{"compound": "Ca1 Pd1", "space_group": "Pm-3m, cubic", "system": "with the lattice vectors of CaHg", "method": "RPBE", "D(E) averaged from about 0.2 eV below to about 0.2 eV above EF [states/eV per atom]": 0.436}
{"compound": "ordered Ga0.5Al0.5P0.5As0.5", "space_group": "Pmm2, orthorhombic", "system": "uniaxial strain ε = -2.4% along [010]", "method": "WC", "direction-averaged hole mass mh (harmonic mean) [m_0]": 0.209}
{"compound": "face-centered cubic iridium", "method": "GFN1-xTB (tight binding)", "longitudinal acoustic velocity (polycrystalline average) [km s⁻¹]": 4.125, "S-wave velocity of the polycrystalline material [km s⁻¹]": 2.280, "elastic Debye temperature θD [K]": 305.0, "expt.": "longitudinal speed of sound 5.416 km/s (cubic, 0 K), transverse speed of sound 3.042 km/s (polycrystal, 293 K), Debye temperature 410 K (fcc)"}
{"compound": "CsKBr2", "space_group": "P-3m1", "system": "+1.5% biaxial strain in the (0001) plane", "method": "GGA-PBEsol", "cell volume per atom [Å^3/atom]": 41.4}
{"compound": "ordered TiPtGe0.5Si0.5", "space_group": "P-4m2, tetragonal", "system": "+1.5% (001) biaxial strain, out-of-plane dimension fixed", "method": "PET-OMat-S (machine-learned potential)", "strain energy per atom [meV atom⁻¹]": 8.104, "average of the two in-plane principal stresses (tension taken as positive) [GPa]": 4.788}
{"compound": "Br12 Cd1 Cs4 Pb3", "space_group": "Im-3m, cubic", "method": "GGA-PBEsol", "cell volume per atom [Å^3/atom]": 38.6}
{"compound": "Ti5NbC3N3", "space_group": "Cm", "system": "-0.8% uniaxial strain along [100]", "method": "r²SCAN", "a-axis lattice constant [Å]": 10.05, "cell parameter along the b axis [Å]": 3.055, "c-axis length [Å]": 8.644, "theoretical density [g/cm^3]": 5.671, "mean NN distance [Å]": 2.114, "minimum first-shell distance around C [Å]": 2.065}
{"compound": "Mo2S3Te", "space_group": "P3m1", "system": "P3m1 order with 14% unlike pairs", "method": "r²SCAN", "calculated band gap [eV]": 0.31}
{"compound": "Al1 N3 Sc2", "space_group": "P-3m1, trigonal", "system": "P-3m1 configuration, 17% heteroatomic pairs", "method": "GGA-PBEsol", "theoretical density [g/cm^3]": 4.308, "mean NN distance [Å]": 2.160, "a-axis lattice constant [Å]": 3.069, "c-axis length [Å]": 15.01}
{"compound": "Cr1 Fe1 P1", "space_group": "Pnma, orthorhombic", "method": "GGA-PBE", "maximum site-projected spin moment [μB]": 2.050}
{"compound": "S4 Se2 Sn3", "system": "isolated sheet, under an in-plane biaxial strain of +0.5%", "method": "GLLB-SC", "direction-averaged hole mass mh (harmonic mean) [m_0]": 0.526}
{"compound": "palladium diselenide", "system": "isolated sheet", "method": "r²SCAN", "ionization potential (IP) [eV]": 5.60}
{"compound": "chalcopyrite CdSnP2", "space_group": "I-42d", "method": "DFT-LDA", "calculated smallest direct gap [eV]": 0.172, "expt.": "band gap 1.2 eV"}
{"compound": "Ba3 O9 Sr1 Ta2", "space_group": "P63/mmc, hexagonal", "system": "-2.4% (10-10) biaxial strain", "method": "r²SCAN", "remark": "doubtful", "direction-averaged hole mass mh (harmonic mean) [m_0]": 2.925}
{"compound": "Cd1 Ga2 Ge1 N4", "space_group": "I-4, tetragonal", "method": "WC", "average electron effective mass [m_0]": 0.13}
{"compound": "Co7 Cu1", "space_group": "Cmm2, orthorhombic", "method": "EAM (force field)", "cell volume per atom [Å^3/atom]": 11.2}
{"compound": "WMo2S4Se2", "space_group": "P3m1", "system": "+0.75% uniaxial strain along [1-100]", "method": "GGA-PBE", "average electron effective mass [m_0]": 0.62}
{"compound": "platinum", "space_group": "Fm-3m, cubic", "method": "r²SCAN", "D(E) averaged from about 0.2 eV below to about 0.2 eV above EF [states/eV per atom]": 1.737, "average Fermi velocity [10⁵ m/s]": 4.387, "Hill-averaged shear modulus GH [GPa]": 49.89, "E_VRH [GPa]": 141.1, "elastic stiffness constant C11 [GPa]": 330.3, "elastic stiffness constant C12 [GPa]": 244.0, "expt.": "shear modulus 60.8 GPa (293 K), Young's modulus 167 GPa (polycrystal, drawn), C11 346.7 GPa (cubic, single crystal), C12 250.7 GPa (fcc, 298 K)"}
{"compound": "Mo1 Si6 W2", "space_group": "C2/m, monoclinic", "system": "+1.5% (001) biaxial strain", "method": "revPBE", "calculated band gap [eV]": 0.00}
{"compound": "ordered Na0.5Li0.5Ta0.5Nb0.5O3", "space_group": "R3, rhombohedral", "method": "DFT-LDA", "a-axis lattice constant [Å]": 5.269, "c-axis length [Å]": 13.65, "theoretical density [g/cm^3]": 6.068, "mean NN distance [Å]": 1.958}
{"compound": "WZ indium(III) phosphide", "method": "HSE", "calculated smallest direct gap [eV]": 1.283, "expt.": "InP (P63mc): band gap 1.42 eV (nanostructure, 300 K, photoluminescence)"}
{"compound": "C1 Ge1 Si1 Sn1", "space_group": "Pm, monoclinic", "system": "-1% (010) biaxial strain", "method": "GGA-PBEsol", "D(E) averaged from about 0.2 eV below to about 0.2 eV above EF [states/eV per atom]": 0.317, "strain energy per atom [meV atom⁻¹]": 1.586, "average of the two in-plane principal stresses (tension taken as positive) [GPa]": -1.349}
{"compound": "Ga3 N4 Sb1", "space_group": "Cm, monoclinic", "system": "with the lattice vectors of Ga3AlN4", "method": "r²SCAN", "average electron effective mass [m_0]": 0.46}
{"compound": "corundum-type indium sesquioxide", "method": "HSE", "calculated smallest direct gap [eV]": 2.474, "expt.": "In2O3 (cubic, Ia-3): band gap 2.8 eV"}
{"compound": "Al6 Ga2 N1 P7", "space_group": "Cm, monoclinic", "system": "+3% [001]/[010] shear strain", "method": "PBE+D3", "calculated smallest direct gap [eV]": 0.594}
{"compound": "Al2 B6 Mn1", "space_group": "C2/m, monoclinic", "method": "GGA-PBEsol", "cell volume per atom [Å^3/atom]": 8.1}
{"compound": "ordered Mg0.5Cd0.5Te", "space_group": "P3m1, trigonal", "system": "uniaxial strain ε = -3% along [11-20]", "method": "PBE0@PBE", "calculated band gap [eV]": 2.83}
{"compound": "Al2 In1 N3", "space_group": "Cm, monoclinic", "system": "+1.2% (010) biaxial strain", "method": "GGA-PBE", "a-axis lattice constant [Å]": 12.20, "cell parameter along the b axis [Å]": 3.230, "c-axis length [Å]": 7.838, "theoretical density [g/cm^3]": 4.681, "mean NN distance [Å]": 1.954, "minimum first-shell distance around N [Å]": 1.872}
{"compound": "Au1 Pt1", "space_group": "P-6m2, hexagonal", "system": "uniaxial strain ε = +0.5% along [0001]", "method": "PET-OMat-S (machine-learned potential)", "cell volume per atom [Å^3/atom]": 16.7}
{"compound": "Ga1 In2 Sb3", "space_group": "P3m1, trigonal", "system": "+3% (0001) biaxial strain", "method": "GGA-PBEsol", "out-of-plane strain ε⊥ for the (0001) orientation [%]": -1.746}
{"compound": "dilithium peroxide", "space_group": "P-62m, hexagonal", "method": "GGA-PBEsol", "static k value": 8.6}
{"compound": "potassium diiodoargentate(I)", "space_group": "P-3m1, trigonal", "method": "SCAN", "average electron effective mass [m_0]": 0.26}